Computed values

Calculations on In2Ga2Se3Te [Cm] (-1% biaxial strain in the (100) plane) with DFT-LDA yield a volume of 27.0 Å³/atom.
With TM, we obtain for TiRu2P2 [I4/mmm] a density of states within about 0.2 eV of the Fermi level of 0.513 states/eV per atom.
Calculations on InCdSr [C2/m, no. 12] with HISS yield a volume of 29.5 Å³/atom.
Calculations on V2HfSrO8 [P-3m1, no. 164] with PET-MAD-S 1.6 (machine-learned potential) yield a volume of 15.6 Å³/atom.
With HSE06+D3(BJ), we obtain for WSSe [P-3m1] (-2.4% biaxial strain in the (0001) plane, other dimensions held) a computed smallest direct gap of 2.500 eV. In experiments on WSSe (alloy, P63/mmc), the optical gap is 1.77 eV (1 layer, micro-photoluminescence peak).
Calculations on Lu4Ba3O9 [R3, no. 146] (+0.75% uniaxial strain along [1-100]) with HSE06 hybrid DFT yield a computed smallest direct gap of 4.981 eV. Experimentally, unstrained Lu4Ba3O9 (R3) has a band gap of 5.64 eV (powder, diffuse reflectance).
Calculations on Al6Cu3Sc2Hf [C2/m, no. 12] with DFT (PBEsol) yield a density of states within about 0.4 eV of the Fermi level of 0.454 states/eV per atom, a shear modulus (Hill average) of 73.43 GPa, a Young's modulus (Hill average) of 179.2 GPa, a highest zone-centre vibration of the computed cell of 381.7 cm⁻¹, an energy of mixing from HfCuAl2 and ScCuAl2 in the P4/mmm structure of -4.317 meV/atom and a Poisson's ratio (Hill average) of 0.220.
Calculations on IrCu8 [I4/mmm] (+0.75% uniaxial strain along [110]) with HSE06 hybrid DFT yield a volume of 12.2 Å³/atom.
Calculations on AlGaMgSeS2Te [P1, no. 1] (-1.6% biaxial strain in the (001) plane) with DFT (PBEsol) (remark: without LO-TO splitting) yield a top optical phonon of 425 cm-1.
Calculations on Ag3BiSe4 [C2/m] with DFT (PBEsol) (remark: without LO-TO splitting) yield a top optical phonon of 195 cm-1.
Calculations on ZrMg2O4 [Imma, no. 74] with DFT (PBEsol) yield a shear modulus (Hill average) of 69.11 GPa, a Young's modulus (Hill average) of 178.1 GPa, a Poisson's ratio (Hill average) of 0.288, a longitudinal speed of sound in a polycrystal of 7.529 km/s and a transverse speed of sound in a polycrystal of 4.107 km/s.
With PET-MAD-S 1.6 (machine-learned potential), we obtain for SnCuSc2 [F-43m, no. 216] a volume of 19.4 Å³/atom.